tetragonal CaSO4 (I4_1/amd, No. 141), temperature: 300 by Boltzmann equation in r2SCAN → r2SCAN BTE lattice thermal conductivity at 300 K, averaged over x, y and z 7.10 W/mK, r2SCAN phonon thermal conductivity κ_ph in the direction of poorest heat conduction at 300 K 5.70 W/mK, ratio of κ_L in the most conductive direction to that in the least conductive at 300 K (Boltzmann transport, r²SCAN) 1.76, average frequency-normalised phonon linewidth at 300 K (Boltzmann transport, r2SCAN) 1.87 %, ratio of coherence conductivity κ_c to total lattice thermal conductivity κ_L at 300 K (BTE with the r2SCAN functional) 4.96 %; vs experiment: CaSO4 (anhydrite, Cmcm): thermal conductivity = 4.76 W/(m K) (polycrystal, 298 K, average over crystal orientations)
rhombohedral Pb3GeTe3S (R3m, No. 160), temperature: 300 by Boltzmann equation in r2SCAN+rVV10 → r2SCAN BTE lattice thermal conductivity at 300 K, averaged over x, y and z 1.19 W/mK, 300 K lattice thermal conductivity (LTC) in the lowest-κ direction from r2SCAN Boltzmann transport calculations 1.15 W/mK, ratio of κ_L in the most conductive direction to that in the least conductive at 300 K (Boltzmann transport, r²SCAN) 1.09, average frequency-normalised phonon linewidth at 300 K (Boltzmann transport, r2SCAN) 3.58 %, ratio of coherence conductivity κ_c to total lattice thermal conductivity κ_L at 300 K (BTE with the r2SCAN functional) 8.39 %
cubic ruthenium zirconium germanide (Ru2ZrGe) (Fm-3m, No. 225), temperature: 300, grain: 20 by Boltzmann equation in r2SCAN+rVV10 → r2SCAN BTE lattice thermal conductivity at 300 K, averaged over x, y and z 20.05 W/mK, 300 K lattice thermal conductivity (LTC) in the lowest-κ direction from r2SCAN Boltzmann transport calculations 20.05 W/mK, ratio of κ_L in the most conductive direction to that in the least conductive at 300 K (Boltzmann transport, r²SCAN) 1.00, average frequency-normalised phonon linewidth at 300 K (Boltzmann transport, r2SCAN) 0.35 %, ratio of coherence conductivity κ_c to total lattice thermal conductivity κ_L at 300 K (BTE with the r2SCAN functional) 0.79 %, mean phonon thermal conductivity κ_ph at 300 K and 20 nm grain size calculated using r2SCAN with van der Waals corrections 8.2 W/mK
cubic double perovskite Sr2AlTaO6, temperature: 300 by Boltzmann equation in r2SCAN → r2SCAN BTE lattice thermal conductivity at 300 K, averaged over x, y and z 9.27 W/mK, r2SCAN phonon thermal conductivity κ_ph in the direction of poorest heat conduction at 300 K 9.30 W/mK, ratio of κ_L in the most conductive direction to that in the least conductive at 300 K (Boltzmann transport, r²SCAN) 1.00, average frequency-normalised phonon linewidth at 300 K (Boltzmann transport, r2SCAN) 1.88 %, ratio of coherence conductivity κ_c to total lattice thermal conductivity κ_L at 300 K (BTE with the r2SCAN functional) 7.51 %
rhombohedral SnGeTe2 (R3m, No. 160), temperature: 300 by Boltzmann equation in r2SCAN → r2SCAN BTE lattice thermal conductivity at 300 K, averaged over x, y and z 1.55 W/mK, 300 K lattice thermal conductivity (LTC) in the lowest-κ direction from r2SCAN Boltzmann transport calculations 0.97 W/mK, ratio of κ_L in the most conductive direction to that in the least conductive at 300 K (Boltzmann transport, r²SCAN) 1.88, average frequency-normalised phonon linewidth at 300 K (Boltzmann transport, r2SCAN) 3.01 %, ratio of coherence conductivity κ_c to total lattice thermal conductivity κ_L at 300 K (BTE with the r2SCAN functional) 8.29 %
thortveitite-type Sc2Si2O7, temperature: 300 by Boltzmann equation in r2SCAN → r2SCAN BTE lattice thermal conductivity at 300 K, averaged over x, y and z 10.05 W/mK, 300 K lattice thermal conductivity (LTC) in the lowest-κ direction from r2SCAN Boltzmann transport calculations 8.83 W/mK, ratio of κ_L in the most conductive direction to that in the least conductive at 300 K (Boltzmann transport, r²SCAN) 1.29, average frequency-normalised phonon linewidth at 300 K (Boltzmann transport, r2SCAN) 1.75 %, ratio of coherence conductivity κ_c to total lattice thermal conductivity κ_L at 300 K (BTE with the r2SCAN functional) 4.11 %; vs experiment: thermal conductivity = 9.3 W/(m K) (polycrystal, 295 K, steady-state thermoreflectance)
tetragonal lithium copper tantalum sulfide (Li2CuTaS4) (P-42m, No. 111), temperature: 300 by Boltzmann equation in r2SCAN → r2SCAN BTE lattice thermal conductivity at 300 K, averaged over x, y and z 4.27 W/mK, r2SCAN phonon thermal conductivity κ_ph in the direction of poorest heat conduction at 300 K 2.50 W/mK, ratio of the largest to the smallest principal lattice thermal conductivity at 300 K calculated with r2SCAN 3.1, average frequency-normalised phonon broadening at 300 K at the r2SCAN level 5.2 %, ratio of coherence conductivity κ_c to total lattice thermal conductivity κ_L at 300 K (BTE with the r2SCAN functional) 3.32 %
MgSi10C10 (R3m), temperature: 300 by Boltzmann equation in r2SCAN → r2SCAN BTE lattice thermal conductivity at 300 K, averaged over x, y and z 104.77 W/mK, r2SCAN phonon thermal conductivity κ_ph in the direction of poorest heat conduction at 300 K 44.13 W/mK, ratio of the largest to the smallest principal lattice thermal conductivity at 300 K calculated with r2SCAN 3.1, average frequency-normalised phonon broadening at 300 K at the r2SCAN level 0.2 %, ratio of coherence conductivity κ_c to total lattice thermal conductivity κ_L at 300 K (BTE with the r2SCAN functional) 0.22 %